DFT results

ScPtPdIn (F$\bar{4}$3m); LDA (remark: without LO-TO splitting); ω$_{max}$(Γ) 226 cm^-1
Be$_4$Te$_3$O (P$\bar{4}$3m); HSE06 (remark: without LO-TO splitting); ω$_{max}$(Γ) 574 cm^-1
Tl2Te (P-3m1); optB86b-vdW (remark: without LO-TO splitting); ω$_{max}$(Γ) 74 cm^-1
Ti$_6$SeO$_5$ (P$\bar{6}$2m), +1% (10$\bar{1}$0) biaxial strain; GFN1-xTB (tight binding) (remark: without LO-TO splitting); ω$_{max}$(Γ) 355 cm^-1
Hg$_3$SSe$_2$ (P3m1), under 8 GPa pressure; PET-OMat-S (machine-learned potential) (remark: without LO-TO splitting); ω$_{max}$(Γ) 305 cm^-1
LiLa$_2$CuO$_2$Te$_2$ (P$\bar{4}$m2); PBEsol (remark: without LO-TO splitting); ω$_{max}$(Γ) 421 cm^-1
Tl$_2$CdZnF$_6$ (P4/mmm), under 2 GPa pressure; r2SCAN (remark: without LO-TO splitting); ω$_{max}$(Γ) 521 cm^-1
Fr$_4$ZnSb$_2$ (R$\bar{3}$m); PBEsol+SOC (remark: without LO-TO splitting); ω$_{max}$(Γ) 274 cm^-1
AlGa$_2$Ge (P4/mmm); r2SCAN (remark: without LO-TO splitting); ω$_{max}$(Γ) 212 cm^-1
Ag$_5$Li (Pmmm), cell parameters taken from Ag$_5$Cu; PBEsol (remark: without LO-TO splitting); ω$_{max}$(Γ) 353 cm^-1
ZnHgS$_2$ (P3m1), cell parameters taken from ZnHgSe$_2$; r2SCAN (remark: without LO-TO splitting); ω$_{max}$(Γ) 276 cm^-1
Sn$_6$SiC (P3m1), +1.5% (0001) biaxial strain; PET-OMat-S (machine-learned potential) (remark: without LO-TO splitting); ω$_{max}$(Γ) 494 cm^-1
W$_2$N (P6$_3$/mmc); PET-MAD-S 1.6 (machine-learned potential) (remark: without LO-TO splitting); ω$_{max}$(Γ) 530 cm^-1
CaAl$_2$S$_4$ (I422); PET-OMat-S (machine-learned potential) (remark: without LO-TO splitting); ω$_{max}$(Γ) 501 cm^-1
AgTeF$_6$ (Fm$\bar{3}$m), +2.4% (111) biaxial strain; PBEsol (remark: without LO-TO splitting); ω$_{max}$(Γ) 453 cm^-1
SnBi$_2$Te$_4$ (R$\bar{3}$m); GFN1-xTB (tight binding) (remark: without LO-TO splitting); ω$_{max}$(Γ) 201 cm^-1 [observed: highest zone-centre phonon = 131 cm⁻¹ (single crystal, Raman at 514 nm)]
ZnAl$_2$SeTe$_3$ (P1), -0.75% uniaxial strain parallel to [001]; PBEsol (remark: without LO-TO splitting); ω$_{max}$(Γ) 344 cm^-1
Sc4GeO8 (C2/m); PBEsol (remark: without LO-TO splitting); ω$_{max}$(Γ) 700 cm^-1
AuAlS$_2$ (C2/c), +0.75% (001) biaxial strain; PBEsol (remark: without LO-TO splitting); ω$_{max}$(Γ) 450 cm^-1
Ti2Ag (I4/mmm), -1% uniaxial strain along [001]; SevenNet-l3i5 (machine-learned potential) (remark: without LO-TO splitting); ω$_{max}$(Γ) 273 cm^-1
V$_2$WIn (P4/mmm); PBEsol (remark: without LO-TO splitting); ω$_{max}$(Γ) 279 cm^-1
Na$_2$Hf$_2$O$_5$ (C2/m), -0.75% uniaxial strain parallel to [100]; r2SCAN (remark: without LO-TO splitting); ω$_{max}$(Γ) 818 cm^-1
Ba2CoSbO6 (Fm-3m); PBEsol (remark: not the ground state; without LO-TO splitting); ω$_{max}$(Γ) 658 cm^-1
PdAl$_2$ (Fm$\bar{3}$m); HSE06 (remark: without LO-TO splitting); ω$_{max}$(Γ) 278 cm^-1